Calculated properties

Compound	Symmetry	experimental value	Functional	Remark	Cell volume per atom [Å3/atom]
MnNi3Zn2	P-3m1, #164	-	r2SCAN	-	11.8
HfZrAg	P4/nmm, #129	-	PBEsol	-	20.1
Co2Ni2InSnSb2	Pmm2	-	r2SCAN+rVV10	-	16.7
Sn2Ge2STe3	Pm, #6	-	rev-vdW-DF2	-	28.2
BaCaZnIn	F-43m, #216	-	PET-OMat-S (machine-learned potential)	-	32.4
β-tridymite silica	-	volume 15.23 Å³/atom (diffraction)	r2SCAN	-	16.9
ScMnPb	P-62m, #189	-	PET-OMat-S (machine-learned potential)	-	21.2
HfZr3Ti2N4	Cm	-	PBEsol	-	13.1
Fe6IrAl	C2/m, #12	-	PBEsol	-	11.8
Ag3Ga2AlS6	I-4, #82	-	PBEsol	-	20.8
CuZnCdInS4	I-4, #82	-	vdW-DF3-opt1	-	21.4
MnPbTeO6	P312, #149	-	MACE-MPA-0 (machine-learned potential)	not the ground state	14.1
Ba2PbSc4O9	R-3m	-	HSE06	-	14.3
MoCoNi2Si5	Imm2	-	PET-OMat-S (machine-learned potential)	-	13.6
Cs2InBr3Cl2	Cm	-	PBE0	-	41.7
CsRb3Li4Si2O8	P1	-	SevenNet-0+D3(BJ) (machine-learned potential)	-	14.6